First-principles data

HSEsol run on Sn3S5Se (P31m), -1.5% isotropic strain within the (0001) plane finished: theoretical lowest direct bandgap = 2.346 eV
v2-sregTM run on LiNb3O8 (Cm), under 4 GPa finished: theoretical lowest direct bandgap = 2.633 eV [lab value: LiNb3O8 (P21/c) at ambient pressure: band gap = 3.76 eV (powder, diffuse reflectance)]
rev-vdW-DF2 run on ZnSiN2 (R3m), under 20 GPa finished: theoretical lowest direct bandgap = 1.125 eV
HISS+SOC run on Na2HfSO6 (R-3) finished: theoretical lowest direct bandgap = 6.394 eV, GH = 107.1 GPa, Hill-averaged Young's modulus = 271.8 GPa, C11 = 352.3 GPa, C12 = 125.5 GPa, C13 = 117.0 GPa
HSE06 run on Ga5AlSb6 (P3m1) finished: theoretical lowest direct bandgap = 0.780 eV
r2SCAN+D3(BJ) run on AlSCl (P3m1), uniaxial strain ∥ [1-100]: +1.5%, transverse dimensions constant finished: theoretical lowest direct bandgap = 4.435 eV
HISS+SOC run on MgHg2ZnSe4 (R3m), +2.4% uniaxial strain along [0001], other dimensions held finished: theoretical lowest direct bandgap = 1.087 eV, energy relative to the unstrained structure = 4.531 meV/atom, uniaxial stress (tension positive) = 2.270 GPa
RS-DDH run on SnS2 (Fd-3m), -3.6% uniaxial strain along [001], other dimensions held finished: theoretical lowest direct bandgap = 2.179 eV [lab value: unstrained SnS2 (P-3m1): smallest direct gap = 2.88 eV (optical measurement)]